r²SCAN+rVV10 predicts that TlSi3As3 in No. 55 has a computed bandgap of 0.49 eV.
HSE06 hybrid DFT gives GaScO3 in No. 194 a computed bandgap of 4.71 eV.
HSE06 hybrid DFT gives Cd2Nb2O7 (cadmium niobate) in No. 227 a computed bandgap of 3.56 eV.
HSE06 hybrid DFT gives Sc2LiNaO4 in No. 166 a computed bandgap of 5.78 eV.
HSE06 hybrid DFT predicts that Cs3ScAs2O8 in No. 164 has a computed bandgap of 5.85 eV.
r2SCAN meta-GGA gives Al20Mg2Ca in No. 156 a computed bandgap of 0.00 eV.
r2SCAN meta-GGA gives RhTh3 in No. 62 a computed bandgap of 0.00 eV.
r2SCAN meta-GGA predicts that Zn2LiCsSb2 in No. 164 has a computed bandgap of 0.13 eV.
DD-r²SCANH with spin-orbit coupling predicts that double perovskite barium magnesium tungstate in No. 225 has a computed bandgap of 5.24 eV.
HSE06 hybrid DFT gives PbTaF7 in P-1 a computed bandgap of 6.55 eV.
DD-RSH-CAM with spin-orbit coupling predicts that HfSnO4 in Cmmm has a computed bandgap of 5.41 eV.
DD-r²SCANH with spin-orbit coupling gives In2BaO4 in No. 62 a computed bandgap of 4.33 eV. Experiment gives In2BaO4 (monoclinic, P21/c) a band gap of 2.8 eV (powder, diffuse reflectance).